When MoS2 (P63/mmc) is measured, the bulk modulus is 53.4 GPa. According to r²SCAN+rVV10, 1T-molybdenum disulfide (No. 164) has a K0 of 52 GPa. According to r²SCAN, tetragonal Ni₇Ti₆ (No. 139) has a K0 of 172 GPa. At the r²SCAN level, Ti5Ga3B (P63/mcm) shows a K0 of 131 GPa. According to r²SCAN, orthorhombic AuZr₃S (No. 63) has a K0 of 134 GPa. In the lab, Mg3Bi2 (P-3m1) shows a bulk modulus of 37 GPa (trigonal CaAl2Si2-type, 300 K, equation of state fit to powder XRD). At the r²SCAN level, α-magnesium bismuthide shows a K0 of 41 GPa. According to r²SCAN+rVV10, monoclinic YNa₂RbI₆ (No. 5) has a K0 of 12 GPa. At the r²SCAN level, hexagonal Ta₂SiC (No. 194) shows a K0 of 237 GPa. At the r²SCAN level, orthorhombic Ni₄DySi (No. 65) shows a K0 of 172 GPa.